DFT results

L12 ZrAl₃ (#221) (at a pressure of 3 GPa) was studied in vdW-DF3-opt1, where its volume equals 16.5 Å³/atom. In the lab, ZrAl3 (I4/mmm) at ambient pressure shows a volume of 17.26 Å³/atom (diffraction).
PbSe₂ (#140) (biaxially strained by +1.5% in the (001) plane) was studied in PET-MAD-S 1.6 (machine-learned potential), where its lowest optical phonon at the zone centre (negative if imaginary) equals -25.57 cm⁻¹.
Y₂NiCu (#38) (cell parameters taken from La₂NiCu) was studied in hybrid DFT (HSE06), where its density of states within about 0.2 eV of the Fermi level equals 0.647 states/eV per atom and its mean Fermi velocity equals 3.934 10⁵ m/s.
Ta₃In (#123) was studied in SCAN, where its density of states within about 0.2 eV of the Fermi level equals 0.536 states/eV per atom and its mean Fermi velocity equals 3.973 10⁵ m/s.